{"formula": "NaLiS2", "sg": "#194", "case": "+3% biaxial strain in the (0001) plane", "xc": "HSE06@PBE", "computed energy band gap [eV]": 2.19}
{"formula": "ReO3-type AlF3", "xc": "DFT (PBEsol)", "computed energy band gap [eV]": 7.21, "experimental value": "AlF3 (R-3c): band gap = 11.0 eV (approximate value)"}
{"formula": "PtTe", "sg": "#166", "case": "+1% biaxial strain in the (0001) plane", "xc": "DFT-LDA", "computed energy band gap [eV]": 0.00, "experimental value": "unstrained PtTe (R-3m): band gap = 0 eV (a metal, no gap)"}
{"formula": "Pb2SSe", "sg": "#123", "xc": "optB88-vdW", "computed energy band gap [eV]": 0.41, "experimental value": "PbS0.5Se0.5 (alloy, Fm-3m): band gap = 0.33 eV (300 K)"}
{"formula": "CdI2-type HfS2", "case": "-1% uniaxial strain along [11-20]", "xc": "GW (G0W0 from PBE)", "computed energy band gap [eV]": 1.73, "experimental value": "unstrained HfS2 (1T layered, P-3m1): band gap = 2.0 eV"}
{"formula": "C15b ZrNi5", "case": "+2.4% biaxial strain in the (111) plane, other dimensions held", "xc": "DFT (PBE)", "computed energy band gap [eV]": 0.00, "experimental value": "unstrained ZrNi5 (AuBe5 type, F-43m): band gap = 0 eV (a metal, no gap)"}
{"formula": "HfNb4C5", "sg": "R-3m", "xc": "vdW-DF-C09", "computed energy band gap [eV]": 0.00}
{"formula": "Y3Pd4", "sg": "#148", "case": "+4.5% uniaxial strain along [0001]", "xc": "DFT (PBEsol)", "computed energy band gap [eV]": 0.00}
{"formula": "IrPtCo2Cu2", "sg": "P3m1", "xc": "DFT-LDA", "computed energy band gap [eV]": 0.00}
{"formula": "RbC8", "sg": "#70", "case": "-2.25% uniaxial strain along [010], other dimensions held", "xc": "r2SCAN meta-GGA", "computed energy band gap [eV]": 0.00, "experimental value": "unstrained RbC8 (Fddd): band gap = 0 eV (a metal, no gap)"}
{"formula": "La2LuAlO6", "sg": "#12", "case": "-1.2% uniaxial strain along [010]", "xc": "optB88-vdW", "computed energy band gap [eV]": 3.78}
{"formula": "ScTaO4", "sg": "Cmmm", "case": "-3.6% biaxial strain in the (001) plane, other dimensions held", "xc": "PBE0", "computed energy band gap [eV]": 4.97}
{"formula": "Al4B3P7", "sg": "Cm", "case": "+1% biaxial strain in the (001) plane, other dimensions held", "xc": "DFT (PBE)", "computed energy band gap [eV]": 0.94}
{"formula": "SnHfO4", "sg": "#65", "xc": "GLLB-SC", "computed energy band gap [eV]": 4.86}
{"formula": "In5ScN6", "sg": "P31m", "xc": "DFT (PBEsol)", "computed energy band gap [eV]": 0.68}
{"formula": "GaSe", "case": "sheet, +1% uniaxial strain along a shortest lattice vector", "xc": "HSE06@PBE", "computed energy band gap [eV]": 2.50}
{"formula": "WS2", "sg": "P63/mmc", "xc": "RPBE", "computed energy band gap [eV]": 0.93, "experimental value": "band gap = 1.4 eV (2H, bulk, indirect)"}
{"formula": "WMoS4", "sg": "#187", "case": "+3% biaxial strain in the (0001) plane", "xc": "MS2", "computed energy band gap [eV]": 0.40, "experimental value": "unstrained WMoS4 (alloy, P63/mmc): band gap = 1.4 eV (photoluminescence at ambient conditions)"}
{"formula": "CdGeN2", "sg": "#160", "case": "+2% biaxial strain in the (0001) plane", "xc": "DFT (PBE)", "computed energy band gap [eV]": 0.00}
{"formula": "LiAgAuSn", "sg": "#216", "xc": "r2SCAN+D3(BJ)", "computed energy band gap [eV]": 0.00}
{"formula": "Cs2NaBiF6", "sg": "#225", "xc": "r2SCAN meta-GGA", "computed energy band gap [eV]": 5.56}
{"formula": "Mo3ReS8", "sg": "#25", "case": "+1.6% biaxial strain in the (010) plane", "xc": "GFN1-xTB (tight binding)", "remark": "doubtful: it relaxed to a cell whose proportions differ from the given one's by over 8%", "computed energy band gap [eV]": 0.00}
{"formula": "MgSn5O6", "sg": "#99", "case": "+3% biaxial strain in the (001) plane", "xc": "HSE06@PBE", "computed energy band gap [eV]": 1.58}
{"formula": "cubic perovskite KNiF3", "sg": "Pm-3m", "xc": "DFT (PBE)", "computed energy band gap [eV]": 1.53, "experimental value": "band gap = 6.2 eV (cubic perovskite, approximate value)"}
{"formula": "CsPt2Se3", "sg": "#166", "case": "at 4 GPa", "xc": "HSE06@PBE", "computed energy band gap [eV]": 1.59}
{"formula": "SrHg2Si2", "sg": "#44", "case": "+2.4% biaxial strain in the (001) plane, other dimensions held", "xc": "DFT (PBE)", "computed energy band gap [eV]": 0.00}
{"formula": "Ga2NP", "sg": "R3m", "case": "-2.4% uniaxial strain along [0001]", "xc": "DFT-LDA", "computed energy band gap [eV]": 0.00}
{"formula": "W3MoO12", "sg": "#107", "case": "-0.5% biaxial strain in the (001) plane", "xc": "HSE06@PBE", "computed energy band gap [eV]": 2.00}
{"formula": "NaH2AlCO5", "sg": "#74", "xc": "DFT (PBE)", "computed energy band gap [eV]": 5.14}
{"formula": "WNbC2", "sg": "R-3m", "case": "on the lattice of CrNbC2", "xc": "revPBE", "computed energy band gap [eV]": 0.00}
{"formula": "CaPbHf2O6", "sg": "#38", "xc": "PBE0@PBE", "computed energy band gap [eV]": 5.11}
{"formula": "BaAl2B2O7", "sg": "#155", "xc": "DFT (PBE)", "computed energy band gap [eV]": 4.80, "experimental value": "optical gap = 6.19 eV"}